Ca₂MgF₆ (I4/mmm, tetragonal)
functional: GGA-PBEsol
calculated energy gap: 6.27 eV

Sc2TeSe (P-6m2), +1.5% uniaxial strain along [0001]
functional: SG4
calculated energy gap: 0.00 eV

GeTiO₄ (Cc, monoclinic), under biaxial strain of +2% in the (100) plane
functional: GW (G0W0@r²SCAN)
remark: doubtful: the cells may differ in a second way, such as a distortion that only some of them made, so their differences needn't come from the stated change
calculated energy gap: 7.03 eV

Al₃P₂Sb (P3m1, trigonal)
functional: TPSS
calculated energy gap: 0.34 eV

Hf₃SnO₈ (I4̄2m, tetragonal)
functional: DD-RSH-CAM
calculated energy gap: 6.67 eV

Rb2InBiI6 (R3), at 1 GPa
functional: HISS+SOC
remark: doubtful: this method may have relaxed the cell to another structure than the given one
calculated energy gap: 0.97 eV

AuBC₄N₄ (P4̄3m, cubic), lattice fixed to that of CuBC₄N₄
functional: HSE
calculated energy gap: 5.25 eV

Ca₂P (Pnnm, orthorhombic), lattice fixed to that of Sr₂P
functional: HSE
calculated energy gap: 0.00 eV

Ge₂Sc₂Se₅ (R3m, rhombohedral)
functional: r²SCAN+rVV10
calculated energy gap: 0.00 eV

Cr₂MoIr₆Zn₃ (Cmmm, orthorhombic)
functional: HSE
calculated energy gap: 0.00 eV

FeNbF₆ (Fm3̄m, cubic), under biaxial strain of -0.5% in the (001) plane
functional: r²SCAN
calculated energy gap: 0.00 eV

In₂Ga₂AlAs₅ (Imm2, orthorhombic)
functional: r²SCANh
calculated energy gap: 1.27 eV

Cd3Zn2Te5 (R3m), +3% uniaxial strain along [11-20]
functional: optB88-vdW
calculated energy gap: 0.51 eV
experimental value: Zn0.40Cd0.60Te (alloy, F-43m): band gap = 1.84 eV (film, 4.5 K, exciton photoluminescence plus binding energy)

Ag4Al (I4/m)
functional: HISS
calculated energy gap: 0.00 eV

NbCo₃S₄ (P4̄3m, cubic)
functional: PBEsol+SOC
remark: not the ground state
calculated energy gap: 0.00 eV

ordered CaS₀.₇₅Se₀.₂₅ (P4/mmm, tetragonal), at a pressure of 0.5 GPa
functional: HISS
calculated energy gap: 3.69 eV

CuAgGa₂S₂Se₂ (P1, triclinic)
functional: r²SCAN
calculated energy gap: 0.89 eV

KNa₂PO₃S (Cm, monoclinic)
functional: GAM
calculated energy gap: 4.16 eV

Li₂InYSe₄ (P2/m, monoclinic)
functional: DD-PBE0
calculated energy gap: 1.48 eV

Ti₃MoGe₂ (P3̄m1, trigonal)
functional: HISS
calculated energy gap: 0.00 eV

MgAgO₂ (Cmmm, orthorhombic)
functional: r²SCAN
calculated energy gap: 0.00 eV

Li₂HgGeS₂Se₂ (C2, monoclinic)
functional: HSE
calculated energy gap: 2.30 eV

CaCu5-type SrPt₅, under biaxial strain of +1.2% in the (101̄0) plane
functional: TASK
calculated energy gap: 0.00 eV

Sc2S3 (P-3m1)
functional: r²SCANh
calculated energy gap: 2.49 eV
experimental value: Sc2S3 (Fddd): band gap = 2.53 eV (powder, diffuse reflection spectroscopy)

B₂NP (Pmn2₁, orthorhombic)
functional: r²SCAN0
calculated energy gap: 2.09 eV

KYTe₂ (R3m, rhombohedral)
functional: B1WC
calculated energy gap: 2.19 eV

TaAsO₅ (P4/nmm, tetragonal), uniaxial [110] strain of -1.2%
functional: DSH
calculated energy gap: 6.91 eV

MgCdSTe (P3m1, trigonal)
functional: GGA-PBEsol
calculated energy gap: 0.55 eV

wulfenite (PbMoO4) (I41/a), at 6 GPa
functional: AM05
calculated energy gap: 2.21 eV

Cd4ZnS3Te2 (R3m)
functional: HSE
calculated energy gap: 0.66 eV

Sr₂Ca₂I₃Br₅ (Cm, monoclinic)
functional: HSE06+D3
calculated energy gap: 5.23 eV

LiScPtSi (F4̄3m, cubic), under biaxial strain of -1% in the (001) plane
functional: r²SCAN
calculated energy gap: 1.35 eV